Computed values

CdHg₂PbF₈ (I4̄m2) by DFT-HSE06 -> calculated E_gap 3.39 eV
Fe₄Cu₃EuO₁₂ (Im3̄) by DFT-HSE06 -> calculated E_gap 2.00 eV [observed: band gap 0.12 eV (A-site ordered quadruple perovskite, low-temperature antiferromagnetic insulator, ceramic, infrared reflectivity)]
Hf3Zr2Fe2 (C2/m) by DFT-r2SCAN -> calculated E_gap 0.00 eV
Cr₂NiRbO₈ (P3̄) by DFT-HSE06 -> calculated E_gap 1.97 eV